First-principles data

| Compound | Space group | System | Theory | Computed bandgap [eV] | experiment |
|---|---|---|---|---|---|
| ordered Nb0.5Ta0.5Mo2 | Cmm2, #35 | - | WC | 0.00 | - |
| InAl6P7 | Imm2, #44 | same cell size and shape as InGa6P7 | r2SCAN+D3(BJ)-ATM | 1.63 | - |
| MgZn3Te4 | Pm | - | vdW-DF3-opt1 | 1.24 | MgZn3Te4 (alloy, F-43m): band gap 2.4 eV (UV-vis-NIR transmittance) |
| Mg3SSe2 | Immm | +2% biaxial strain in the (001) plane, other dimensions held | SOGGA11 | 2.25 | - |